Computed values

r2SCAN run on BaF₆Ni in R3̄m, #166 finished: volume = 13 Å^3/atom
r2SCAN run on AlCoIrMn in P4₂22, #93 finished: formation energy per atom = -0.6 eV/atom
BLYP run on Au₆InSr₂ in Fm3̄m, #225, at 2 gigapascals finished: density of electronic states g(E) within roughly 0.2 eV on either side of the Fermi level = 0.241 states/eV per atom
LDA run on BiF₃ in P6₃/mmc, #194 (remark: doubtful) finished: hole effective mass (harmonic mean over directions) = 1.817 m0
r2SCAN run on CoYZn₄ in F4̄3m, #216, at 2.5 gigapascals finished: computed Eg = 0.3 eV
PBEsol+U run on ilmenite NiO₃Ti finished: magnetic moment = 0.4 μB/atom; vs measured: saturation moment per atom 0.446 μB (in a saturating field, 1.5 K, pulsed-field magnetisation)
r2SCAN+rVV10 run on Cu₄O₉P₂ in Pnma, #62 (remark: doubtful: it includes the strain energy of another functional's geometry) finished: formation energy per atom = -1.6 eV/atom
PBEsol run on Si3Ge5 in R3m, +1.5% biaxial strain in the (0001) plane (remark: doubtful: the gap is so narrow that the bands may be inverted) finished: CBM effective mass = 0.11 m0
r2SCAN+D3(BJ) run on C₂₂H₁₂S₄ in P1̄, #2, at 2 gigapascals (remark: doubtful: the cell isn't fully relaxed) finished: CBM effective mass = 2.68 m0
PET-OMAD-S (machine-learned potential) run on SnGePb4 in Cm, -3% uniaxial strain along [010] finished: volume = 37 Å^3/atom
LDA run on Mn₆Si in R3̄m, #166 finished: formation energy per atom = -0.2 eV/atom
HSE06 run on ordered Cs₀.₇₅K₀.₂₅F in R3m, #160 finished: CBM effective mass = 0.47 m0
r2SCAN+D3(BJ) run on SSeTa in Pm, #6 finished: computed Eg = 0.0 eV; vs measured: SSeTa (phase not stated): band gap 0 eV (a metal, no gap)
BEEF-vdW run on Al₂N₈Sc₃Y₃ in R3m, #160 finished: volume = 12 Å^3/atom
MACE-MPA-0 (machine-learned potential) run on Ga₂NY₆ in Fm3̄m, #225 finished: K0 = 66 GPa
PBEsol run on Cd₄GaN₂Zn in P6̄m2, #187 finished: computed Eg = 0.0 eV
HSE06 run on Al₂As₃B₃Sb₂ in Imm2, #44 (remark: doubtful) finished: computed Eg (direct) = 0.222 eV
LDA run on TiPt2SSe5 in P3m1, +3% biaxial strain in the (0001) plane finished: density of electronic states g(E) within roughly 0.2 eV on either side of the Fermi level = 0.298 states/eV per atom
r2SCAN run on As₂GaIn₅Sb₄ in Pm, #6, uniaxially strained by -0.5% along [010] finished: a = 7.136 Å, cell length b = 4.063 Å, c-axis lattice parameter = 10.66 Å, density = 6.883 g/cm³, mean NN distance = 2.875 Å, minimum first-shell coordination distance d_min of Sb = 2.949 Å
LDA run on LaO₃Sc in P3m1, #156 finished: volume = 13 Å^3/atom; vs measured: LaO3Sc (Pnma): volume 13.31 Å³/atom (diffraction)
PET-OMAD-S (machine-learned potential) run on D022 Al₃V, shear strain of +2.4% between the [100] and [001] directions finished: ΔE vs. the undeformed cell = 2.274 meV/atom, shearing stress (τ) = 2.161 GPa
HSE12 run on F₆MgMn in Fm3̄m, #225, udud magnetic order finished: maximum site-projected spin moment = 2.521 μ_B
vdW-DF-cx run on Cl₃Cs in R3̄m, #166 (remark: doubtful: it relaxed to a cell whose proportions differ from the given one's by over 8%) finished: computed Eg (direct) = 2.494 eV
HSE06 run on TaB2 in R-3m finished: density of electronic states g(E) within roughly 0.2 eV on either side of the Fermi level = 0.092 states/eV per atom
SCAN run on Al₂Se₄Te in C2/m, #12, using the Ga₂TeSe₄ cell parameters finished: computed Eg (direct) = 1.747 eV
PBEsol run on Mg2Hg3ZnS6 in P3m1 finished: volume = 23 Å^3/atom
SevenNet-l3i5+D3(BJ) (machine-learned potential) run on O₃Rb₂Sn₂ in R3̄m, #166 finished: volume = 23 Å^3/atom; vs measured: volume 23.07 Å³/atom (diffraction)
r2SCAN run on GaNi₅P in P4/mmm, #123, +1% biaxial strain parallel to (100) finished: c-axis lattice parameter = 6.222 Å, density = 8.226 g/cm³, mean NN distance = 2.304 Å, minimum first-shell coordination distance d_min of Ni = 2.208 Å, first-shell Ni bond distance (max.) = 2.549 Å, strain component in the direction normal to (100) = -0.971 %
PET-OMAD-S (machine-learned potential) run on NbTaIr6 in P-6m2 finished: G_Hill = 173.2 GPa, E_Hill = 442.0 GPa, elastic stiffness coefficient c11 = 571.4 GPa, elastic stiffness coefficient c12 = 222.2 GPa, elastic stiffness coefficient c13 = 181.3 GPa, elastic stiffness coefficient c33 = 641.8 GPa
evGW0@r2SCAN run on delta-O₅PV, uniaxially strained by +2% along [001] finished: computed Eg = 4.5 eV
mBJ run on CrO₆RbTe in P312, #149, at 15 gigapascals finished: magnetic moment = 0.1 μB/atom
LDA run on C₂₈H₂₀F₄N₆ in P2₁/m, #11, at 3 gigapascals (remark: doubtful: the gap is so narrow that the bands may be crossed or inverted) finished: computed Eg = 0.1 eV; vs measured: C28H20F4N6 (P21/m) at ambient pressure: optical gap 0.81 eV (optical charge-transfer band)